Computed values

Pb2HgSTe2 in Imm2 was studied in MACE-MPA-0 (machine-learned potential), where its energy of formation equals -0.28 eV per atom.
Within HSE06, monoclinic ordered Ge0.25Si0.75 in P2/m ((010) biaxial strain, ε = -0.5%) is found to have a theoretical smallest direct gap of 0.824 eV, an energy relative to the unstrained cell of 0.704 meV/atom and a mean in-plane stress, positive in tension of -1.095 GPa.
Within PET-OMat-S (machine-learned potential), ScTiCu4Al2 in P4/mmm is found to have a bulk modulus of 119 GPa.
Within HSE06, triclinic ordered CsAsTe0.5S0.5Se2 in P1 (remark: doubtful: it relaxed to a cell whose proportions differ from the given one's by over 8%) is found to have a theoretical band gap of 1.14 eV.
Within r2SCAN, orthorhombic InNbO4 in Pnc2 ((001) biaxial strain, ε = +1.2%) is found to have a lattice constant a of 5.262 Å, a lattice constant b of 4.889 Å, a lattice constant c of 5.735 Å, a density of 6.116 g/cm³, a mean distance to the nearest neighbour of 1.948 Å and a shortest distance from O to its first shell of neighbours of 1.879 Å.
Within LDA, orthorhombic Nb3Al5 in Cmmm is found to have a density of states within about 0.2 eV of the Fermi level of 0.494 states/eV per atom.
tetragonal ZrCuGe in P4/nmm was studied in HSE06 (remark: doubtful: it includes the strain energy of another functional's geometry), where its energy of formation equals -0.68 eV per atom.
trigonal ZrPt2S2Te4 in P3m1 was studied in r²SCAN+rVV10+SOC, where its density of states within about 0.2 eV of the Fermi level equals 0.414 states/eV per atom.
CsCl-type PdIn (+2.25% uniaxial deformation along [111], cell otherwise fixed) was studied in r2SCAN (remark: without LO-TO splitting), where its top optical phonon equals 137 cm⁻¹.
Within PBEsol, monoclinic ordered TaPTe0.75Se0.25 in C2 (remark: doubtful: it relaxed to a cell whose proportions differ from the given one's by over 8%) is found to have a volume of 18.6 Å³ per atom.
Within r2SCAN, orthorhombic TiNi in Pmma (cell parameters taken from TiPd) is found to have a theoretical band gap of 0.00 eV. Experiment gives unstrained TiNi (austenite, Pm-3m) a band gap of 0 eV (metallic, no gap).
Within MACE-MPA-0 (machine-learned potential), tetragonal LiAgB2O4 in I-4 is found to have a volume of 8.9 Å³ per atom.
Within PET-OMAD-S (machine-learned potential), trigonal ZrMoCN in P31m is found to have an elastic constant C44 of 137.7 GPa, a Poisson's ratio (Hill average) of 0.301, a longitudinal speed of sound in a polycrystal of 7.378 km/s, a transverse speed of sound in a polycrystal of 3.935 km/s and an elastic Debye temperature of 574.0 K.
Within PET-MAD-S 1.6 (machine-learned potential), rhombohedral Ca2BiCl in R-3m is found to have a shear modulus (Hill average) of 14.56 GPa, a Young's modulus (Hill average) of 37.31 GPa, an elastic constant C11 of 48.86 GPa, an elastic constant C12 of 23.47 GPa, an elastic constant C13 of 15.35 GPa and an elastic constant C33 of 50.10 GPa.
Within MACE-MPA-0 (machine-learned potential), tetragonal CuSc2ZrO in P4/mmm is found to have a lowest optical phonon at the zone centre (negative if imaginary) of 67.85 cm⁻¹.
rhombohedral ordered Ga0.6Al0.4P0.4Sb0.6 in R3m was studied in PET-MAD-S 1.6 (machine-learned potential), where its elastic constant C44 equals 31.06 GPa, its Poisson's ratio (Hill average) equals 0.259, its Vickers hardness (empirical estimate) equals 5.120 GPa, its longitudinal speed of sound in a polycrystal equals 4.814 km/s, its transverse speed of sound in a polycrystal equals 2.744 km/s and its elastic Debye temperature equals 308.7 K.
Within HSE06, orthorhombic CaGaAlSe4 in Cmcm is found to have an energy of formation of -1.19 eV per atom.
tetragonal ordered Hf0.25Zr0.5Ti0.25O2 in I-42m ((001) biaxial strain, ε = -1%) was studied in PBEsol, where its volume equals 10.7 Å³ per atom.
trigonal Rb2AgIrCl6 in P-3m1 was studied in M06-HF (remark: doubtful: the step to a band edge, which was taken from another method's bands, may not hold here), where its theoretical smallest direct gap equals 9.507 eV.
Within r²SCAN+D3(BJ), hexagonal VSTe in P-6m2 is found to have a lowest optical phonon at the zone centre (negative if imaginary) of 31.06 cm⁻¹.
Within GFN1-xTB (tight binding), CuPt-ordered Ga0.5Al0.5As in R3m (1.5 GPa) is found to have a volume of 22.3 Å³ per atom.
LuIr in P63/mmc (-2.4% uniaxial strain along [0001]) was studied in r2SCAN, where its volume equals 21.5 Å³ per atom. When unstrained LuIr (Pm-3m) is measured, the volume is 18.46 Å³/atom (diffraction).
Within r2SCAN, orthorhombic NaInH4 in Cmcm is found to have an energy of formation of -0.03 eV per atom.
Within PET-OMat-S (machine-learned potential), Ga3Al2Sb5 in Imm2 is found to have a mean lattice thermal conductivity at 300 K of 24.81 W/(m K) and a mean lattice thermal conductivity at 300 K with a single isotope of each element of 25.19 W/(m K).